Simulation summary

Within r2SCAN0, L21 Co2TiAl is found to have a cell volume per atom of 12.8 Å³ per atom. Within DFT-PBE, CeCoIn5 (P4/mmm) is found to have a cell volume per atom of 23.3 Å³ per atom. Experiment gives it a volume of 22.80 Å³/atom (diffraction).